Calculated properties

Sr₂PtAuZn₂Si₄ (space group C222, #21)
functional: PBEsol
heat of formation: -0.58 eV/atom

zinc carbodiimide (ZnCN₂) (space group I-42d, #122), -1% [110] uniaxial strain
functional: r2SCAN
static dielectric constant: 6.7

titanium(II) sulfide (TiS) (space group P6₃/mmc, #194), -2.4% [1-100] uniaxial strain
functional: PBEsol
average volume per atom: 14.1 Å³/atom
experiment: unstrained TiS (P63/mmc): volume = 15.18 Å³/atom (diffraction)

MoS3 (space group Pnma)
functional: DSH
calculated lowest direct bandgap: 2.006 eV

CdSnPAs (space group I212121), -1% biaxial strain in the (100) plane
functional: r2SCAN
distance from phosphorus to the furthest atom in its first coordination sphere: 2.574 angstrom
out-of-plane strain normal to (100): 1.138 %

BaLaNO (space group R3m, #160)
functional: HSE06
average volume per atom: 19.8 Å³/atom

SbNO (space group Cc, #9), (001) plane strained biaxially by +0.5%
functional: PET-OMat-S (machine-learned potential)
wavenumber of the lowest-lying optical phonon at the Brillouin zone centre (negative if imaginary): 140.3 cm⁻¹

Sb₂N₄Se₃S (space group Cm, #8)
functional: HSE06+D3(BJ)
calculated bandgap: 0.00 eV

L10 MnRh (space group P4/mmm)
functional: PBEsol
average volume per atom: 13.3 Å³/atom
experiment: volume = 13.75 Å³/atom (diffraction)

SbAsV2O8 (space group P2)
functional: r2SCAN
heat of formation: -2.00 eV/atom

Si₂Te₃S (space group C2, #5)
functional: HSE06
remark: doubtful: it includes the strain energy of another functional's geometry
alloy formation enthalpy from the I-42d parent compounds SiS₂ and SiTe₂: 25.89 meV atom⁻¹

Ba₂MgS₃ (space group P-3m1, #164)
functional: r2SCAN
electron effective mass: 0.46 m₀

Mn₂FeIn (space group F-43m, #216)
functional: HSE06
remark: not the ground state
calculated bandgap: 0.00 eV

SrCaCd₂ (space group Fm-3m, #225)
functional: PBEsol
calculated bandgap: 0.00 eV

RaSrBr₄ (space group R-3m, #166)
functional: M08-SO
calculated bandgap: 6.33 eV

RaPtBr₆ (space group R-3m, #166)
functional: optB86b-vdW
heat of formation: -1.29 eV/atom

K₂Na₂HgAs₂ (space group R-3m, #166)
functional: r2SCAN
electron effective mass: 0.26 m₀

In₂AlP₃ (space group Cm, #8)
functional: PBEsol
remark: without LO-TO splitting
highest Γ-point phonon frequency: 392 cm⁻¹

B₃Al₂P₄As (space group R3m, #160)
functional: PBEsol
calculated bandgap: 0.00 eV

ScFBrI (space group R3m, #160)
functional: HSE06+D3(BJ)
average volume per atom: 22.2 Å³/atom

Sr₄AlGa₃O₁₀ (space group Fmm2, #42), at the lattice parameters of Ca₄AlGa₃O₁₀
functional: PBEsol
remark: without LO-TO splitting
highest Γ-point phonon frequency: 833 cm⁻¹

PdGeS₄ (space group P-1, #2)
functional: LDA
average volume per atom: 17.8 Å³/atom

Cs₄STe (space group R-3m, #166)
functional: r2SCAN+D3(BJ)
calculated lowest direct bandgap: 2.368 eV

TaWSe₂Te₂ (space group P-6m2, #187)
functional: rVV10
incompressibility: 39 GPa